{"formula": "SrSn₃O₄", "sg": "P6̄2c, #190", "case": "(213̄0) surface", "xc": "r2SCAN", "surface energy γ [J m⁻²]": 0.5}
{"formula": "InGaN₂", "sg": "P4̄2₁m, #113", "xc": "HSE06", "theoretical minimum direct band gap [eV]": 1.05, "theoretical Eg^SOC [eV]": 1.04, "expt.": "In0.5Ga0.5N (alloy, wurtzite, P63mc): band gap 1.75 eV (film, 295 K, optical absorption)"}
{"formula": "CoNi₃H₄", "sg": "Pm3̄m, #221", "xc": "r2SCAN", "bulk modulus B0 [GPa]": 186}
{"formula": "Nb₃Pt₃Au₂", "sg": "P4₂/n, #86", "case": "(001) surface", "xc": "r2SCAN", "surface energy γ [J m⁻²]": 1.8}
{"formula": "TaAu₂", "sg": "I4/mmm, #139", "xc": "r2SCAN", "volume per atom [Å³ per atom]": 17}
{"formula": "Zn(NH₂)F", "sg": "I2₁2₁2₁, #24", "xc": "r2SCAN+rVV10", "volume per atom [Å³ per atom]": 10}
{"formula": "GaTaF₆", "sg": "R3̄, #148", "xc": "HSE06", "theoretical minimum direct band gap [eV]": 5.84}
{"formula": "Mg₅Rh₄Hg₂", "sg": "R3̄m, #166", "xc": "r2SCAN", "volume per atom [Å³ per atom]": 16}
{"formula": "PbCuV2O8", "sg": "C2/m", "xc": "r2SCAN+U", "magnetic moment per atom [μB/atom]": 0.0}
{"formula": "LiReO₃", "sg": "P2/c, #13", "case": "(010) surface", "xc": "r2SCAN", "remark": "on (010), nearest to O and Re", "r2SCAN activation energy for dissociation of adsorbed NH₃ [eV]": 1.18, "r2SCAN transition-state energy for NH₃ dissociation [eV]": -0.04}
{"formula": "Cd4(OH)S3Br", "sg": "P21/m", "xc": "HSE06+D3", "magnetic moment per atom [μB/atom]": 0.0}
{"formula": "Cu₃VO₄", "sg": "C2/c, #15", "xc": "r2SCAN", "ΔHf [eV/atom]": -1.4}
{"formula": "Th₂Te₃Se", "sg": "P2₁/m, #11", "xc": "r2SCAN+rVV10", "volume per atom [Å³ per atom]": 30}
{"formula": "TaN", "sg": "P6₃/mmc, #194", "case": "(101̄0) surface", "xc": "r2SCAN", "E_vac − EF [eV]": 4.1, "expt.": "TaN (phase not stated): work function 4.3 eV (film, approximate, gate metal)"}
{"formula": "Ti₃WGe₄Sb₄", "sg": "P4/nmm, #129", "xc": "r2SCAN", "volume per atom [Å³ per atom]": 19}
{"formula": "NiPtBi₂", "sg": "P3̄m1, #164", "xc": "r2SCAN+rVV10", "shear modulus G [GPa]": 38, "E [GPa]": 102}
{"formula": "Na8SiO6", "sg": "P63cm", "case": "(21-30) surface", "xc": "r2SCAN", "surface energy γ [J m⁻²]": 0.7}
{"formula": "BiAlTe₂", "sg": "P3̄m1, #164", "case": "(112̄2) surface", "xc": "r2SCAN+rVV10", "remark": "perhaps lowered by a distortion", "surface energy γ [J m⁻²]": 0.2}
{"formula": "Se₂O₅", "sg": "P2₁/c, #14", "xc": "r2SCAN+rVV10", "ΔHf [eV/atom]": -0.6, "expt.": "formation enthalpy -414.59 kJ/mol (298.15 K)"}
{"formula": "AgSbTeO₆", "sg": "P312, #149", "xc": "r2SCAN", "magnetic moment per atom [μB/atom]": 0.0}
{"formula": "WFe₆Ga₂", "sg": "P3̄1m, #162", "xc": "r2SCAN", "magnetic moment per atom [μB/atom]": 1.5}
{"formula": "B₂AsP", "sg": "Pna2₁, #33", "xc": "r2SCAN", "density [g/cm3]": 4.19, "ΔE vs. competing phases [meV/atom]": 30, "cohesive energy [eV/atom]": 4.92}
{"formula": "Lu₂Y₂C₃", "sg": "I4̄, #82", "xc": "HSE06", "theoretical band gap [eV]": 1.1}
{"formula": "LiBe₂BO₄", "sg": "Pmn2₁, #31", "case": "(010) surface", "xc": "r2SCAN", "surface energy γ [J m⁻²]": 1.0}